| compound | symmetry | system | theory | remark | highest-frequency Γ mode without LO–TO splitting [cm⁻¹] | experimental value |
|---|---|---|---|---|---|---|
| AlZnMgCa | F-43m | at 3 GPa | DFT (LDA) | without LO-TO splitting | 286 | - |
| SnSe2 | I-42d | -4.5% uniaxial strain along [110], other dimensions held | DFT-PBEsol | doubtful: it relaxed to a cell whose proportions differ from the given one's by over 8%; without LO-TO splitting | 242 | - |
| In2BSb3 | P3m1 | - | SG4 | without LO-TO splitting | 539 | - |
| ZrS3 | P21/m | - | r²SCAN+D3(BJ) | without LO-TO splitting | 540 | highest zone-centre phonon 529 cm⁻¹ (298 K, Ag mode, Raman) |
| NiRu2Y3 | P4/mmm | -1% biaxial strain in the (110) plane | SevenNet-0 (machine-learned potential) | without LO-TO splitting | 192 | - |
| BiAuCa | P63mc | - | DFT-r2SCAN | without LO-TO splitting | 199 | - |
| ordered Ga0.25Al0.75P0.75Sb0.25 | Cm | at 4 GPa | DFT-HSE06 | without LO-TO splitting | 456 | - |
| Mg4ZnSSe4 | R3m | - | DFT-PBEsol | without LO-TO splitting | 369 | - |
| GaCuMg4 | I422 | - | DFT-r2SCAN | without LO-TO splitting | 272 | - |
| Al2InN3 | P3m1 | +1.5% biaxial strain in the (10-10) plane | DFT-PBEsol | without LO-TO splitting | 795 | - |
| InHg2AgSe3S | Cm | - | DFT-PBEsol | without LO-TO splitting | 282 | - |
| ordered Ba2LaAl0.5In0.5O | I4/mmm | - | DFT-r2SCAN | without LO-TO splitting | 309 | - |
| rock-salt GaN | Fm-3m | - | DFT-PBEsol | without LO-TO splitting | 240 | GaN (F-43m): highest zone-centre phonon 552 cm⁻¹ |
| GaIn3NAs3 | P3m1 | - | optB88-vdW | without LO-TO splitting | 460 | - |
| NiC2N2SeS | Cm | +1.5% uniaxial strain along [010] | rVV10 | without LO-TO splitting | 2107 | - |
| In2ZnLa3 | P4/mmm | - | WC | without LO-TO splitting | 132 | - |